Calculated properties

formula & symmetry & case & method & remark & result & measured \\
\hline
CoGe$_{2}$Ni$_{2}$PtSi$_{2}$ & Pm, no. 6 & -1.5% biaxial strain in the (010) plane & DFT (PBEsol) & - & lattice constant a 5.202 angstrom; b lattice parameter 3.484 angstrom; unit-cell parameter c 5.730 angstrom; density 9.159 g/cm3; average nearest-neighbor distance ⟨d$_{NN}$⟩ 2.305 angstrom; shortest Ni–X distance (X in the first shell) 2.264 angstrom & - \\
CdO$_{6}$Zn$_{5}$ & Pmm2, no. 25 & +2.4% biaxial strain in the (001) plane & DFT (PBE) & - & lattice constant a 3.400 angstrom; b lattice parameter 10.29 angstrom; unit-cell parameter c 4.518 angstrom; density 5.623 g/cm3; average nearest-neighbor distance ⟨d$_{NN}$⟩ 2.028 angstrom; shortest Zn–X distance (X in the first shell) 1.998 angstrom & - \\
Ruddlesden–Popper KLaO$_{4}$Ti & - & at 5 GPa & DFT (PBEsol) & - & lattice constant a 3.775 angstrom; unit-cell parameter c 13.15 angstrom; density 5.137 g/cm3; average nearest-neighbor distance ⟨d$_{NN}$⟩ 2.083 angstrom; shortest K–X distance (X in the first shell) 2.609 angstrom; longest K bond length in the first coordination shell 2.676 angstrom & KLaO4Ti (P4/nmm) at ambient pressure: a = 3.841, c = 13.47 Å (298 K, diffraction) \\
ordered GaTe$_{0.5}$Se$_{0.5}$ & P3m1, no. 156 & at 6 GPa & PBE+D3(BJ) & - & lattice constant a 3.800 angstrom; unit-cell parameter c 30.46 angstrom; density 6.031 g/cm3; average nearest-neighbor distance ⟨d$_{NN}$⟩ 2.456 angstrom; shortest Ga–X distance (X in the first shell) 2.373 angstrom; longest Ga bond length in the first coordination shell 2.587 angstrom & - \\
hexagonal Na$_{3}$Sb & - & at 4 GPa & r2SCAN meta-GGA & - & lattice constant a 5.093 angstrom; unit-cell parameter c 8.998 angstrom; density 3.134 g/cm3; average nearest-neighbor distance ⟨d$_{NN}$⟩ 2.957 angstrom; shortest Na–X distance (X in the first shell) 2.940 angstrom; longest Na bond length in the first coordination shell 3.312 angstrom & Na3Sb (Na3As type, P63/mmc) at ambient pressure: a = 5.355, c = 9.496 Å; Na3Sb (hexagonal, P63/mmc) at ambient pressure: density 2.67 g/cm³ (calculated from crystal structure) \\
Ga3SeS2 & C2/m & - & PBE+D3(BJ) & - & lattice constant a 19.00 angstrom; b lattice parameter 3.663 angstrom; unit-cell parameter c 8.068 angstrom; density 4.313 g/cm3; average nearest-neighbor distance ⟨d$_{NN}$⟩ 2.368 angstrom; lattice parameter β (conventional cell) 104.9 degrees & - \\
Na$_{2}$O$_{6}$Pt & R$\bar{3}$, no. 148 & at 3 GPa & DFT (PBE) & - & lattice constant a 5.974 angstrom; unit-cell parameter c 9.906 angstrom; density 5.484 g/cm3; average nearest-neighbor distance ⟨d$_{NN}$⟩ 1.726 angstrom; shortest Pt–X distance (X in the first shell) 2.022 angstrom; longest Pt bond length in the first coordination shell 2.022 angstrom & - \\
NbO$_{5}$Ta & P2/m, no. 10 & - & r2SCAN meta-GGA & doubtful & lattice constant a 5.606 angstrom; unit-cell parameter c 12.10 angstrom & - \\
ordered Ga$_{0.5}$Al$_{0.5}$Sb & Cm, no. 8 & +3.6% uniaxial strain along [100] & DFT (PBEsol) & - & lattice constant a 14.92 angstrom; b lattice parameter 4.327 angstrom; unit-cell parameter c 14.92 angstrom; density 4.779 g/cm3; average nearest-neighbor distance ⟨d$_{NN}$⟩ 2.664 angstrom; shortest Ga–X distance (X in the first shell) 2.657 angstrom & - \\
orthorhombic NiGe & Pnma & +0.8% uniaxial strain along [100] & DFT (PBEsol) & - & lattice constant a 5.372 angstrom; b lattice parameter 3.415 angstrom; unit-cell parameter c 5.736 angstrom; density 8.290 g/cm3; average nearest-neighbor distance ⟨d$_{NN}$⟩ 2.328 angstrom; shortest Ge–X distance (X in the first shell) 2.328 angstrom & NiGe (Pnma): a = 5.381, b = 3.428, c = 5.811 Å (on the paper's own axes) \\
F$_{10}$MnSr$_{2}$Zn$_{2}$ & C2/m, no. 12 & - & PBE+U & - & lattice constant a 18.41 angstrom; b lattice parameter 6.054 angstrom; unit-cell parameter c 7.836 angstrom; lattice parameter β (conventional cell) 109.4 degrees & - \\
BaO$_{3}$PdSr & Imm2, no. 44 & at 6 GPa & DFT (PBEsol) & - & lattice constant a 3.598 angstrom; b lattice parameter 3.969 angstrom; unit-cell parameter c 12.82 angstrom; density 6.882 g/cm3; average nearest-neighbor distance ⟨d$_{NN}$⟩ 2.175 angstrom; shortest Ba–X distance (X in the first shell) 2.544 angstrom & - \\
ordered MgSn$_{0.5}$Ge$_{0.5}$O$_{3}$ & R3, no. 146 & - & DFT (PBE) & - & lattice constant a 5.180 angstrom; unit-cell parameter c 13.80 angstrom; density 5.217 g/cm3; average nearest-neighbor distance ⟨d$_{NN}$⟩ 1.976 angstrom; shortest O–X distance (X in the first shell) 1.902 angstrom; longest O bond length in the first coordination shell 2.180 angstrom & - \\
O$_{3}$TiY & P3m1, no. 156 & at 10 GPa & DFT (PBE) & - & lattice constant a 3.454 angstrom; unit-cell parameter c 5.475 angstrom; density 5.424 g/cm3; average nearest-neighbor distance ⟨d$_{NN}$⟩ 2.104 angstrom; shortest O–X distance (X in the first shell) 1.995 angstrom; longest O bond length in the first coordination shell 2.878 angstrom & - \\
AlBN$_{2}$ & Pmm2, no. 25 & at 2 GPa & r²SCAN+D3(BJ) & - & lattice constant a 2.741 angstrom; b lattice parameter 6.484 angstrom; unit-cell parameter c 9.917 angstrom; density 2.480 g/cm3; average nearest-neighbor distance ⟨d$_{NN}$⟩ 1.539 angstrom; shortest N–X distance (X in the first shell) 1.413 angstrom & - \\
BaLaLiO$_{6}$Te & F$\bar{4}$3m, no. 216 & - & r2SCAN meta-GGA & - & lattice constant a 8.000 angstrom; density 6.574 g/cm3; average nearest-neighbor distance ⟨d$_{NN}$⟩ 2.117 angstrom; shortest Ba–X distance (X in the first shell) 2.830 angstrom; longest Ba bond length in the first coordination shell 2.830 angstrom & - \\
O$_{6}$SnSr$_{2}$Zr & P4/mmm, no. 123 & - & DFT (PBEsol) & - & lattice constant a 4.111 angstrom; unit-cell parameter c 8.154 angstrom; density 5.798 g/cm3; average nearest-neighbor distance ⟨d$_{NN}$⟩ 2.207 angstrom & - \\
As$_{4}$GaIn$_{5}$P$_{2}$ & Cm, no. 8 & - & DFT (PBE) & - & lattice constant a 22.21 angstrom; b lattice parameter 4.264 angstrom; unit-cell parameter c 7.405 angstrom; density 5.051 g/cm3; average nearest-neighbor distance ⟨d$_{NN}$⟩ 2.577 angstrom; lattice parameter β (conventional cell) 109.5 degrees & - \\
forsterite (Mg2SiO4) & Pnma & - & DFT (PBEsol) & - & lattice constant a 10.19 angstrom; b lattice parameter 5.980 angstrom; unit-cell parameter c 4.763 angstrom; density 3.219 g/cm3; average nearest-neighbor distance ⟨d$_{NN}$⟩ 1.763 angstrom; minimum distance from Mg to any other atom 2.044 angstrom & a = 10.198, b = 5.979, c = 4.749 Å (diffraction, on the paper's own axes), density 3.22 g/cm³ (forsterite, specific gravity) \\
Co$_{7}$Ni & Pmm2, no. 25 & +0.75% biaxial strain in the (001) plane & r2SCAN meta-GGA & - & lattice constant a 4.031 angstrom; b lattice parameter 4.986 angstrom; unit-cell parameter c 4.253 angstrom; density 9.155 g/cm3; average nearest-neighbor distance ⟨d$_{NN}$⟩ 2.457 angstrom; shortest Ni–X distance (X in the first shell) 2.463 angstrom & - \\
BiSb$_{7}$Te$_{12}$ & R3m, no. 160 & +2% biaxial strain in the (0001) plane & PBE+D3(BJ) & - & lattice constant a 8.747 angstrom; unit-cell parameter c 29.22 angstrom; density 6.671 g/cm3; average nearest-neighbor distance ⟨d$_{NN}$⟩ 3.049 angstrom; shortest Bi–X distance (X in the first shell) 3.101 angstrom; longest Bi bond length in the first coordination shell 3.205 angstrom & - \\
O$_{8}$TiV$_{3}$ & Cm, no. 8 & -2.4% biaxial strain in the (001) plane & r2SCAN meta-GGA & - & lattice constant a 11.74 angstrom; b lattice parameter 3.619 angstrom; unit-cell parameter c 6.589 angstrom; density 4.062 g/cm3; average nearest-neighbor distance ⟨d$_{NN}$⟩ 1.798 angstrom; shortest V–X distance (X in the first shell) 1.663 angstrom & - \\
Ga3As2Sb & P3m1 & - & DFT (PBE) & - & lattice constant a 4.181 angstrom; unit-cell parameter c 10.25 angstrom; density 5.146 g/cm3; average nearest-neighbor distance ⟨d$_{NN}$⟩ 2.520 angstrom & - \\
Al$_{3}$Cu$_{2}$Pt & Fmm2, no. 42 & - & r2SCAN meta-GGA & - & lattice constant a 4.647 angstrom; b lattice parameter 8.366 angstrom; unit-cell parameter c 8.670 angstrom; density 7.944 g/cm3; average nearest-neighbor distance ⟨d$_{NN}$⟩ 2.441 angstrom; shortest Al–X distance (X in the first shell) 2.443 angstrom & - \\
ZrMoCS & P-6m2 & +1% biaxial strain in the (0001) plane & DFT (PBEsol) & - & lattice constant a 3.381 angstrom; unit-cell parameter c 22.71 angstrom; density 6.830 g/cm3; average nearest-neighbor distance ⟨d$_{NN}$⟩ 2.329 angstrom; shortest C–X distance (X in the first shell) 2.150 angstrom; longest C bond length in the first coordination shell 2.313 angstrom & - \\
ordered W$_{0.5}$Mo$_{0.5}$Co$_{3}$ & P$\bar{6}$m2, no. 187 & - & DFT (PBE) & - & lattice constant a 5.103 angstrom; unit-cell parameter c 4.087 angstrom; density 11.41 g/cm3; average nearest-neighbor distance ⟨d$_{NN}$⟩ 2.496 angstrom; shortest Co–X distance (X in the first shell) 2.474 angstrom; longest Co bond length in the first coordination shell 2.629 angstrom & - \\
SnSi4Ge5 & Imm2 & -1% biaxial strain in the (001) plane & r2SCAN meta-GGA & - & lattice constant a 3.954 angstrom; b lattice parameter 19.79 angstrom; unit-cell parameter c 5.696 angstrom; density 4.427 g/cm3; average nearest-neighbor distance ⟨d$_{NN}$⟩ 2.407 angstrom; shortest Si–X distance (X in the first shell) 2.383 angstrom & - \\
CuPt-ordered InP$_{0.5}$As$_{0.5}$ & R3m, no. 160 & +1% uniaxial strain along [0001] & DFT (PBE) & - & lattice constant a 4.274 angstrom; unit-cell parameter c 21.23 angstrom; density 4.977 g/cm3; average nearest-neighbor distance ⟨d$_{NN}$⟩ 2.610 angstrom; shortest P–X distance (X in the first shell) 2.592 angstrom; longest P bond length in the first coordination shell 2.607 angstrom & - \\
hexagonal La2O3 & P-3m1 & -1.6% biaxial strain in the (0001) plane & r2SCAN meta-GGA & - & lattice constant a 3.868 angstrom; unit-cell parameter c 6.243 angstrom; density 6.688 g/cm3; average nearest-neighbor distance ⟨d$_{NN}$⟩ 2.411 angstrom; shortest La–X distance (X in the first shell) 2.336 angstrom; longest La bond length in the first coordination shell 2.712 angstrom & unstrained La2O3 (P-3m1): density 6.51 g/cm³ (theoretical full density); unstrained La2O3 (hexagonal, P-3m1): a = 3.938, c = 6.142 Å \\
As$_{2}$GeZn & R3m, no. 160 & - & r2SCAN meta-GGA & - & lattice constant a 4.021 angstrom; unit-cell parameter c 19.52 angstrom; density 5.246 g/cm3; average nearest-neighbor distance ⟨d$_{NN}$⟩ 2.422 angstrom; shortest Zn–X distance (X in the first shell) 2.388 angstrom; longest Zn bond length in the first coordination shell 2.536 angstrom & As2GeZn (chalcopyrite, I-42d): density 5.32 g/cm³ \\
CaGeMnO$_{5}$ & C2/c, no. 15 & - & PBE+U & - & lattice constant a 6.663 angstrom; b lattice parameter 8.859 angstrom; unit-cell parameter c 7.111 angstrom; lattice parameter β (conventional cell) 114.4 degrees & - \\
Co$_{4}$RuSi$_{10}$ & I4/mmm, no. 139 & - & DFT (PBE) & - & lattice constant a 3.776 angstrom; unit-cell parameter c 27.88 angstrom; density 5.159 g/cm3; average nearest-neighbor distance ⟨d$_{NN}$⟩ 2.325 angstrom; shortest Si–X distance (X in the first shell) 2.309 angstrom; longest Si bond length in the first coordination shell 2.686 angstrom & - \\